Simulation summary

Na7Sr8Mn8PdH48 (P1), (001) surface
functional: DFT (r2SCAN)
remark: may be polar
E_surf: 0.38 J/m^2

O4 Y2 (C2/m, No. 12)
functional: PBEsol ΔSCF, scaled to measurement
estimated lowest 4f→5d absorption energy of Ce³⁺: 2.96 eV

scheelite-type HfGeO4
functional: PBE0
E_form: -2.70 eV atom⁻¹

ThRu (Cmcm), (010) surface
functional: RPA, on RPBE's structures
CO adsorption energy (RPA): -1.60 eV

MgBeSn2P4 (I-4), Ti on Sn's site
functional: r²SCAN, against HSE06's band edges
acceptor charge transition level referenced to the VBM: 1.35 eV
depth of the deepest CTL from the closest band edge: 0.53 eV
peak emission energy E_em of the defect: 1.23 eV
classical capture barrier: 3.17 eV

Zn3V2O8 (Cmce)
functional: hybrid DFT (HSE06)
computed band gap: 4.33 eV
expt.: band gap = 2.96 eV (powder, UV-vis absorption edge with integrating sphere)

As2 Gd1 Li3 (P-3m1, No. 164)
functional: DFT (r2SCAN)
remark: the magnetic order is undecided
largest atom-resolved magnetic moment: 7.03 μB
volume magnetization μ_0M: 0.00 T
lowest energy among non-FM spin configurations, referenced to FM: -1 meV per magnetic atom

ZrTiSi2 (Pmn21)
functional: DFT (r2SCAN)
mean E_vac for a set of vacancies: 2.40 eV

WAl3 (I4/mmm)
functional: DFT (r2SCAN)
computed band gap: 0.00 eV

K2NiF4-type Ca2GeO4 (I4/mmm, No. 139)
functional: hybrid DFT (HSE06)
computed minimum vertical gap between the valence and conduction bands: 5.64 eV
computed E_g (with SOC): 5.11 eV
volumetric mass density: 4.42 g/cm3
energy above the convex hull of competing phases: 133 meV atom⁻¹
expt.: density = 4.42 g/cm³ (K2NiF4 type, 298 K, X-ray density, X-ray powder diffraction)

BaAlBO4 (Cm), (001) surface
functional: DFT (r2SCAN)
remark: may be polar
E_surf: 1.12 J/m^2

Al2 Au2 Th1 (I4/mmm, No. 139)
functional: DFT (r2SCAN)
volumetric mass density: 11.09 g/cm3
energy above the convex hull of competing phases: 89 meV atom⁻¹
cohesive energy of the solid: 4.68 eV atom⁻¹
density of states at the Fermi energy: 0.39 per eV per atom

As8 Bi1 In3 O32 Y4 (I-42m, No. 121)
functional: B3LYP
computed E_g (with SOC): 4.31 eV
volumetric mass density: 5.29 g/cm3
energy above the convex hull of competing phases: 36 meV atom⁻¹

O12 Ru4 Sr3 (I4/mmm, No. 139)
functional: DFT (r2SCAN)
volumetric mass density: 6.07 g/cm3
energy above the convex hull of competing phases: 57 meV atom⁻¹
cohesive energy of the solid: 5.21 eV atom⁻¹
density of states at the Fermi energy: 0.15 per eV per atom

Ba2 O7 V2 (P-1, No. 2), bismuth on the vanadium site
functional: the study of a defect (r²SCAN, against HSE06's band edges)
E_f(defect) at E_F = (E_V + E_C)/2 for the most favorable chemical potentials: 3.11 eV

Ga5As3Te3 (Cm)
functional: the study of doping limits (r²SCAN, against HSE06's band edges)
Fermi-level limit for hole doping, measured upward from the top of the valence band: 0.45 eV
E_CBM − E_pin for n-type doping: -0.14 eV
doping limit (lesser of n-type and p-type): -0.14 eV

Hf3 Ni1 Si3 (C2/m, No. 12), (20-1) surface plane, without spin polarization
functional: DFT (r2SCAN)
E_surf: 2.19 J/m^2

Al1 Ba3 P3 (Cmce, No. 64)
functional: DD-r²SCANH with spin-orbit coupling
computed band gap: 1.54 eV

Cd1 Mg3 O4 (Pmn21, No. 31)
functional: DFT (r2SCAN)
rigidity modulus: 41 GPa
Young's modulus (Y): 112 GPa

Ni2V4O9 (Cc)
functional: r²SCAN+rVV10
volumetric mass density: 5.35 g/cm3
energy above the convex hull of competing phases: 21 meV atom⁻¹
cohesive energy of the solid: 5.99 eV atom⁻¹

HfZr4C5 (I4/mmm), (001) surface
functional: DFT (PBEsol)
E_surf: 1.82 J/m^2

As3 Cd2 Ge2 Sb1 (C2, No. 5), (40-1) surface plane
functional: r²SCAN+rVV10
E_surf: 0.70 J/m^2

Ba1 Bi2 Zn1 (I4/mmm, No. 139), (114) surface plane
functional: DFT (PBEsol)
E_surf: 0.54 J/m^2

In5 Y3 (Cmcm, No. 63), (111) surface plane
functional: DFT (r2SCAN)
work function: 3.58 eV